Cs2UCl6 (P-3m1): theory against experiment

### Volume
| source | value | notes |
|---|---|---|
| r²SCAN+U | 33.45 Å³/atom | calculated |
| PET-OMat-S (machine-learned potential) | 35.54 Å³/atom | calculated |
| PBEsol+U | 32.24 Å³/atom | calculated |
| r²SCAN+rVV10 | 31.79 Å³/atom | calculated |
| DFT-r2SCAN | 33.12 Å³/atom | calculated |
| DFT-PBEsol | 31.98 Å³/atom | calculated |
| measured | 32.61 Å³/atom | diffraction |
| measured | 32.80 Å³/atom | diffraction |

### Density
| source | value | notes |
|---|---|---|
| r²SCAN+U | 3.95 g/cm³ | calculated |
| DFT-PBEsol | 4.134 g/cm³ | calculated |
| r²SCAN+rVV10 | 4.16 g/cm³ | calculated |
| measured | 4.04 g/cm³ | x-rays |
| measured | 4.01 g/cm³ | - |

### Highest zone-center phonon (calculated without LO-TO splitting)
| source | value | notes |
|---|---|---|
| r²SCAN+U | 301 cm⁻¹ | calculated |
| measured | 311 cm⁻¹ | single crystal, Raman |

### Lattice constant a
| source | value | notes |
|---|---|---|
| DFT-PBEsol | 7.423 Å | calculated |
| measured | 7.478 Å | K2GeF6 type |
| measured | 7.504 Å | diffraction |
| measured | 7.492 Å | diffraction |

### Band gap
| source | value | notes |
|---|---|---|
| r²SCAN+rVV10 | 1.03 eV | calculated |
| v2-sregTM | 0.77 eV | calculated |
| DFT-HSE06 | 3.19 eV | calculated |
| PBEsol+U | 3.16 eV | calculated |
| r²SCAN+U | 1.80 eV | calculated |
| measured | 3.17 eV | optical gap, single crystal, UV absorption at 200-400 nm |

### Formation energy
| source | value | notes |
|---|---|---|
| r²SCAN+U | -2.285 eV/atom | calculated |
| DFT-r2SCAN | -2.289 eV/atom | calculated |
| DFT-PBEsol | -1.946 eV/atom | calculated |
| r²SCAN+rVV10 | -2.379 eV/atom | calculated |
| PET-OMat-S (machine-learned potential) | -2.141 eV/atom | calculated |
| measured | -1994 kJ/mol, or -2.296 eV/atom | formation enthalpy, 298 K, solution calorimetry in hydrochloric acid |

### Lattice constant c
| source | value | notes |
|---|---|---|
| DFT-PBEsol | 6.031 Å | calculated |
| measured | 6.054 Å | diffraction |
| measured | 6.038 Å | diffraction |
| measured | 6.026 Å | K2GeF6 type |